First-principles data

ordered Sn0.2Si0.8 (I41/amd, #141), keeping the GeSi4 lattice; GFN1-xTB (tight binding); shear modulus (Hill average) 27.43 GPa; Young's modulus (Hill average) 75.86 GPa; elastic constant C11 157.8 GPa; elastic constant C12 72.21 GPa; elastic constant C13 92.44 GPa; elastic constant C33 139.3 GPa
intermetallic Ti5Mo (P-3m1, #164); MACE-MPA-0 (machine-learned potential) (remark: doubtful: the cell is unstable against strain in DFT); shear modulus (Hill average) 20.25 GPa; Young's modulus (Hill average) 57.22 GPa; elastic constant C11 143.1 GPa; elastic constant C12 112.6 GPa; elastic constant C13 86.17 GPa; elastic constant C33 135.9 GPa
WIr2Co (Amm2); MACE-MPA-0 (machine-learned potential); shear modulus (Hill average) 189.2 GPa; Young's modulus (Hill average) 483.1 GPa; energy relative to the Cmcm structure 16.11 meV/atom; Poisson's ratio (Hill average) 0.276; longitudinal speed of sound in a polycrystal 5.701 km/s; transverse speed of sound in a polycrystal 3.170 km/s
Ti5Pt3 (P-4m2); PET-MAD-S 1.6 (machine-learned potential); shear modulus (Hill average) 73.46 GPa; Young's modulus (Hill average) 192.4 GPa; elastic constant C11 283.1 GPa; elastic constant C12 105.3 GPa; elastic constant C13 110.7 GPa; elastic constant C33 298.6 GPa
Y2S2Se (Immm, #71); PET-OMAD-S+D3(BJ) (machine-learned potential); shear modulus (Hill average) 26.03 GPa; Young's modulus (Hill average) 66.47 GPa; highest zone-centre vibration of the computed cell 315.0 cm⁻¹; Poisson's ratio (Hill average) 0.277; longitudinal speed of sound in a polycrystal 4.498 km/s; transverse speed of sound in a polycrystal 2.500 km/s
ZnIn2GeAs4 (I-42m, #121); DFT (PBEsol); shear modulus (Hill average) 30.70 GPa; Young's modulus (Hill average) 78.82 GPa; elastic constant C11 87.69 GPa; elastic constant C12 46.08 GPa; elastic constant C13 47.53 GPa; elastic constant C33 89.05 GPa
ordered Cs0.5Rb0.5AuS0.5Se0.5 (Amm2, #38); PET-MAD-S 1.6+D3(BJ) (machine-learned potential); shear modulus (Hill average) 5.87 GPa; Young's modulus (Hill average) 15.75 GPa; Poisson's ratio (Hill average) 0.342; longitudinal speed of sound in a polycrystal 2.082 km/s; transverse speed of sound in a polycrystal 1.019 km/s; elastic Debye temperature 103.8 K
MnCoB2 (manganese cobalt boride) (Pmc21, #26), at 6 GPa; MACE-MPA-0 (machine-learned potential); shear modulus (Hill average) 157.3 GPa; Young's modulus (Hill average) 392.7 GPa; Poisson's ratio (Hill average) 0.248; longitudinal speed of sound in a polycrystal 8.014 km/s; transverse speed of sound in a polycrystal 4.640 km/s; elastic Debye temperature 776.6 K
Na5CoSeO2 (P4/mmm, #123); DFT (PBEsol); shear modulus (Hill average) 19.46 GPa; Young's modulus (Hill average) 49.65 GPa; elastic constant C11 68.14 GPa; elastic constant C12 10.44 GPa; elastic constant C13 21.64 GPa; elastic constant C33 97.19 GPa
intermetallic MoRh3Al2 (P4/mmm, #123); MACE-MPA-0 (machine-learned potential); shear modulus (Hill average) 120.1 GPa; Young's modulus (Hill average) 306.6 GPa; elastic constant C11 407.4 GPa; elastic constant C12 128.1 GPa; elastic constant C13 167.0 GPa; elastic constant C33 324.6 GPa
CuGeSbSe (R3m, #160); MACE-MPA-0 (machine-learned potential); shear modulus (Hill average) 19.58 GPa; Young's modulus (Hill average) 51.83 GPa; elastic constant C11 79.91 GPa; elastic constant C12 36.33 GPa; elastic constant C13 28.34 GPa; elastic constant C33 95.42 GPa
Al4NP2Sb (Amm2, #38); PET-OMat-S (machine-learned potential); shear modulus (Hill average) 37.20 GPa; Young's modulus (Hill average) 94.79 GPa; Poisson's ratio (Hill average) 0.274; Vickers hardness (empirical estimate) 5.617 GPa; longitudinal speed of sound in a polycrystal 6.085 km/s; transverse speed of sound in a polycrystal 3.394 km/s
CaLuCuS3 (calcium lutetium copper sulfide) (Cmcm, #63); MACE-MPA-0 (machine-learned potential); shear modulus (Hill average) 27.63 GPa; Young's modulus (Hill average) 71.76 GPa; Poisson's ratio (Hill average) 0.298; longitudinal speed of sound in a polycrystal 4.309 km/s; transverse speed of sound in a polycrystal 2.309 km/s; elastic Debye temperature 282.8 K
PbMoO4 (I41/a), at 16 GPa; PET-MAD-S 1.6 (machine-learned potential); shear modulus (Hill average) 20.35 GPa; Young's modulus (Hill average) 58.17 GPa; elastic constant C11 192.9 GPa; elastic constant C12 156.3 GPa; elastic constant C13 104.0 GPa; elastic constant C33 154.9 GPa [observed: PbMoO4 (I41/a) at ambient pressure: C12 63.2 GPa (experiment of Gabrielyan 1975); PbMoO4 (I41/a) at ambient pressure: shear modulus 24 GPa, Young's modulus 66 GPa, C13 50.7 GPa (single crystal, 293 K), C33 95.2 GPa (single crystal, 293 K); PbMoO4 (wulfenite, I41/a) at ambient pressure: C11 108 GPa (single crystal, 298 K)]
Zr4Se5S3 (Pm); rVV10; shear modulus (Hill average) 17.31 GPa; Young's modulus (Hill average) 44.57 GPa; Poisson's ratio (Hill average) 0.288
RuCuP (ruthenium copper phosphide) (F-43m, #216), keeping the RuPtP lattice; PET-OMat-S (machine-learned potential); shear modulus (Hill average) 48.76 GPa; Young's modulus (Hill average) 129.6 GPa; elastic constant C11 202.1 GPa; elastic constant C12 88.01 GPa; elastic constant C44 43.90 GPa; Poisson's ratio (Hill average) 0.329
KrF3 (P21/c); rVV10; shear modulus (Hill average) 6.61 GPa; Young's modulus (Hill average) 17.41 GPa; Poisson's ratio (Hill average) 0.318
TiMn4Mo5 (P4/mmm); PET-OMat-S (machine-learned potential); shear modulus (Hill average) 61.99 GPa; Young's modulus (Hill average) 167.7 GPa; elastic constant C11 253.0 GPa; elastic constant C12 164.5 GPa; elastic constant C13 153.3 GPa; elastic constant C33 256.1 GPa
WCo3Si5 (tungsten cobalt silicide) (I-4m2, #119); PET-OMat-S (machine-learned potential); shear modulus (Hill average) 72.68 GPa; Young's modulus (Hill average) 191.5 GPa; elastic constant C11 288.6 GPa; elastic constant C12 104.3 GPa; elastic constant C13 131.5 GPa; elastic constant C33 260.9 GPa
Sc2Al3BN6 (R3, #146); PET-OMat-S (machine-learned potential); shear modulus (Hill average) 88.73 GPa; Young's modulus (Hill average) 228.4 GPa; elastic constant C11 305.5 GPa; elastic constant C12 130.8 GPa; elastic constant C13 123.2 GPa; elastic constant C33 252.9 GPa
Ni (Fm-3m, #225); MACE-MPA-0 (machine-learned potential); shear modulus (Hill average) 94.93 GPa; Young's modulus (Hill average) 248.4 GPa; elastic constant C11 290.1 GPa; elastic constant C12 179.1 GPa; elastic constant C44 136.0 GPa; Poisson's ratio (Hill average) 0.308 [observed: shear modulus 79 GPa (fcc, polycrystal), Young's modulus 207 GPa, C11 250 GPa (single crystal, 298 K, demagnetised), C12 154.9 GPa (single crystal, 300 K), C44 125 GPa (single crystal, 300 K), Poisson's ratio 0.31 (293 K)]
Hf4O (Pm-3m); MACE-MPA-0 (machine-learned potential); shear modulus (Hill average) 54.46 GPa; Young's modulus (Hill average) 144.8 GPa; elastic constant C11 182.2 GPa; elastic constant C12 121.4 GPa; elastic constant C44 80.44 GPa; Poisson's ratio (Hill average) 0.330
CdGeBr4 (C2/m, #12); BEEF-vdW; shear modulus (Hill average) 6.77 GPa; Young's modulus (Hill average) 17.55 GPa; Poisson's ratio (Hill average) 0.297
intermetallic Nb2AuAl3 (R-3m, #166), keeping the Nb2NiAl3 lattice; DFT (PBEsol); shear modulus (Hill average) 140.2 GPa; Young's modulus (Hill average) 349.5 GPa; elastic constant C11 384.9 GPa; elastic constant C12 112.0 GPa; elastic constant C13 152.9 GPa; elastic constant C33 485.6 GPa